First-principles data

| Compound | Symmetry | Functional | Result | lab value |
|---|---|---|---|---|
| Hf<sub>2</sub>TaNi | P4/mmm | r2SCAN | absolute value of the nuclear quadrupole coupling constant of tantalum 139 MHz; highest nuclear quadrupole resonance frequency of tantalum 29.8 MHz; electric field gradient V<sub>zz</sub> at Ni -2.04 ×10²¹ V/m²; Ni-site field-gradient asymmetry parameter 0.00; absolute value of the nuclear quadrupole coupling constant of nickel 7.98 MHz; highest nuclear quadrupole resonance frequency of nickel 3.99 MHz | - |
| Mg<sub>16</sub>Al<sub>13</sub> | R3m | r2SCAN | ρλ product along the least favorable axis 22.8 ×10⁻¹⁶ Ω m² | - |
| HfAu<sub>6</sub>In | C2/m | r2SCAN | imaginary part of the interband dielectric function at 0.5 eV 29; imaginary part of the interband dielectric function at 0.75 eV 43; imaginary part of the interband dielectric function at 1 eV 54; imaginary part of the interband dielectric function at 1.25 eV 53; imaginary part of the interband dielectric function at 1.5 eV 45; imaginary part of the interband dielectric function at 2 eV 26 | - |
| Sr<sub>2</sub>Cu<sub>2</sub>TeSeF<sub>2</sub> | P4mm | r2SCAN | electric field gradient V<sub>zz</sub> at Cu 0.59 ×10²¹ V/m²; Cu-site field-gradient asymmetry parameter 0.39; absolute value of the nuclear quadrupole coupling constant of copper 3.15 MHz; highest nuclear quadrupole resonance frequency of copper 1.61 MHz; electric field gradient V<sub>zz</sub> at Te 7.82 ×10²¹ V/m²; Te-site field-gradient asymmetry parameter 0.00 | - |
| Y<sub>2</sub>Rh<sub>5</sub>InSi<sub>2</sub> | P4/mbm | r2SCAN | CIELAB lightness 77; CIELAB a* -1; color parameter b* 10; CIELAB chroma 10 | - |
| SrCuF<sub>4</sub> | I4<sub>1</sub>/a | r2SCAN | ΔE to next VB (same spin) 0.00 eV | - |
| Sr2CaWO6 | C2/m | r2SCAN | nearest-neighbour bond length d(W–O) 1.92 angstrom; nearest-neighbour bond length d(Ca–O) 2.28 angstrom; nearest-neighbour bond length d(Sr–O) 2.50 angstrom | - |
| K<sub>3</sub>AgCo<sub>2</sub>Cl<sub>8</sub> | P-3m1 | r2SCAN+U+rVV10 | occupation n_3p per K atom 6.0; band center ε_3p − E<sub>VBM</sub> of occupied K states -12.67 eV; occupation n_4d per Ag atom 9.9; band center ε_4d − E<sub>VBM</sub> of occupied Ag states -1.87 eV; occupation n_3d per Co atom 7.2; band center ε_3d − E<sub>VBM</sub> of occupied Co states -3.24 eV | - |
| ScPt<sub>2</sub>B | P6<sub>2</sub>22 | r2SCAN | nearest-neighbour bond length d(Pt–B) 2.04 angstrom; nearest-neighbour bond length d(Sc–B) 2.89 angstrom | - |
| NbO<sub>2</sub>F | Amm2 | HSE06 | calculated bandgap energy 3.17 eV | NbO2F (alloy, Pm-3m): band gap = 3.29 eV (UV-vis diffuse reflectance) |
| La<sub>2</sub>RhGe<sub>3</sub> | Pmm2 | r2SCAN | ρλ product along the least favorable axis 50.7 ×10⁻¹⁶ Ω m² | - |
| CsNa<sub>2</sub>LiF<sub>4</sub> | Cmcm | r2SCAN shifted to the HSE06 gap | n(0) 1.43; high-frequency dielectric constant 2.05; index of refraction at 589 nm 1.44; long-wavelength refractive-index anisotropy 0.012; birefringence Δn at 589 nm 0.012; Abbe number 86 | - |